Calculated properties

DFT-r2SCAN predicts that the (100) surface of Ba6Lu3Cu4InO10Se4 [Cm] has a surface formation energy of 1.11 J/m^2.

r2SCAN+U+rVV10 gives CsMoReO7 [Cmc21] a mean atomic volume of 15.6 Å³ per atom.

DFT-r2SCAN gives the (001) surface of FeVO4 [Cmcm] a surface formation energy of 0.67 J/m^2.

r2SCAN, against HSE06's band edges gives Na in an interstitial position in orthorhombic SrYScO<sub>4</sub> [Pnma] a donor level below the CBM of 0.51 eV and an energy separation between the deepest defect level and the nearest band edge of 0.51 eV.

Experimentally, TaAl3 (I4/mmm) has a volume of 15.75 Å³/atom (293 K, diffraction). DFT-r2SCAN gives D022 TaAl3 [I4/mmm] a mean atomic volume of 15.6 Å³ per atom.

r2SCAN+U predicts that rhombohedral NiRh<sub>3</sub>SbO<sub>8</sub> [R-3m] has a max. atomic moment of 1.73 μB, a μ_0M_s of 0.00 T and a min(E<sub>non</sub>-FM) − E<sub>FM</sub> of -6 meV per magnetic atom.

G₀W₀@r2SCAN predicts that monoclinic Nb<sub>5</sub>V<sub>7</sub>O<sub>30</sub> [P2] has a bandgap calculated with G0W0 of 3.13 eV.

DFT-r2SCAN predicts that Ba3LaB24 [Im-3m] has a ΔE<sub>f</sub> of -0.54 eV atom⁻¹.

DFT-HSE06 gives tetragonal CuZn<sub>2</sub>AlS<sub>4</sub> [P-42m] a ΔE<sub>f</sub> of -0.97 eV atom⁻¹.

r2SCAN+rVV10 gives trigonal Y<sub>2</sub>HfO<sub>4</sub>F<sub>2</sub> [P-3m1] a ρ<sub>calc</sub> of 6.94 g/cc, a formation energy with respect to competing phases of 59 meV per atom and a cohesive energy per atom of 7.25 eV atom⁻¹.

DFT-r2SCAN predicts that orthorhombic BaIrGe<sub>3</sub> [Cmcm] has a mean atomic volume of 21.8 Å³ per atom.

r2SCAN+rVV10 gives the (110) facet of orthorhombic CsY<sub>2</sub>CuSe<sub>4</sub> [Cmcm] a surface formation energy of 0.59 J/m^2.